Computed values

orthorhombic SiS2
functional: GW (G₀W₀@PBEsol)
calculated smallest direct gap: 4.809 eV

intermetallic MnPtNi6 (P4/mmm)
functional: MACE-MPA-0 (machine-learned potential)
remark: without LO-TO splitting
top optical phonon: 240 cm-1

BP (P-6m2)
functional: LDA
volume: 15.1 Å³/atom
measured: BP (F-43m): volume 11.77 Å³/atom (diffraction)

titanium vanadium silicide Ti3VSi8 (C222), under biaxial strain of -1% in the (001) plane
functional: LDA
density of states within about 0.4 eV of the Fermi level: 0.299 states/eV per atom

intermetallic Fe2Co2Au3 (I4mm)
functional: PET-OMat-S (machine-learned potential)
elastic constant C44: 55.88 GPa

wurtzite MgO (P6_3mc), shear strain of +1.5% between the [11-20] and [1-100] directions
functional: PBEsol
energy relative to the unstrained cell: 0.434 meV/atom
shear stress: 0.678 GPa

Sn (R-3m)
functional: PBEsol
density: 7.079 g/cm³
mean distance to the nearest neighbour: 3.037 Å
lattice constant a: 4.155 Å
lattice constant c: 5.588 Å
mean distance from the Sn site to its 6 nearest neighbours: 3.037 Å
measured: Sn (white, I41/amd): density 7298 kg/m³ (293 K)

gallium aluminum nitride Ga2AlN3 (Cm), under biaxial strain of -4.5% in the (100) plane, other dimensions fixed
functional: HSE06@PBE
calculated band gap: 4.29 eV
measured: Ga2AlN3 (alloy, P63mc): band gap 4.09 eV (film, photoluminescence peak)

Pb2SiC (R3m)
functional: LDA
density of states within about 0.2 eV of the Fermi level: 0.324 states/eV per atom
mean Fermi velocity: 6.654 10⁵ m/s

vanadium cobalt germanide VCo2Ge (Fm-3m)
functional: SevenNet-0 (machine-learned potential)
lowest optical phonon at the zone centre (negative if imaginary): -90.65 cm⁻¹

TiNbN2 (P4/mmm)
functional: PBEsol
volume: 9.9 Å³/atom

GaInO3 II, +1.5% uniaxial strain parallel to [0001]
functional: r2SCAN+rVV10
remark: doubtful
hole mass (harmonic mean over directions): 1.696 m_e

rock-salt HfC (Fm-3m), under biaxial strain of +1% in the (110) plane
functional: WC
density of states within about 0.2 eV of the Fermi level: 0.145 states/eV per atom

Ti3WNi2Al6 (P2/m)
functional: PBE
calculated band gap: 0.00 eV

tin platinum sulfide SnPtS4 (P3m1), under biaxial strain of -0.8% in the (0001) plane
functional: PBE+D3(BJ)
remark: without LO-TO splitting
top optical phonon: 358 cm-1

ordered W0.25Mo0.75Te2 (Imm2)
functional: rVV10
remark: without LO-TO splitting
top optical phonon: 272 cm-1

lanthanum manganese ruthenium silicide La4Mn3RuSi4 (Pmm2)
functional: PW91
density of states within about 0.4 eV of the Fermi level: 0.790 states/eV per atom
spin polarisation near the Fermi level: -43.29 %
largest spin moment on one atom: 2.098 μB

BaHF (F-43m)
functional: PBEsol
volume: 19.8 Å³/atom

Ag2InSn (P4/mmm), +2% biaxial strain in the (001) plane
functional: PBEsol
density of states within about 0.2 eV of the Fermi level: 0.357 states/eV per atom
mean Fermi velocity: 10.81 10⁵ m/s
mean in-plane stress, positive in tension: 1.292 GPa

NiCo2TiAl2 (P-4m2)
functional: LDA
calculated band gap: 0.00 eV

Ba2SbTaO6 (P4/mmm)
functional: SCAN
remark: doubtful: it includes the strain energy of another functional's geometry
energy of formation: -2.71 eV/atom

barium lead tin oxide Ba2PbSn3O9 (P4/mmm), shear strain of +2.4% between the [100] and [001] directions
functional: PET-MAD-S 1.6 (machine-learned potential)
energy relative to the unstrained cell: 2.354 meV/atom
shear stress: 2.243 GPa

Al2BaB2O7 (R32), under biaxial strain of +3% in the (0001) plane
functional: revPBE+D3
mean electron mass: 0.55 m_e

Pb2Si3C3Sn2 (R3m)
functional: LAK
remark: doubtful: it includes the strain energy of another functional's geometry
energy of formation: 0.54 eV/atom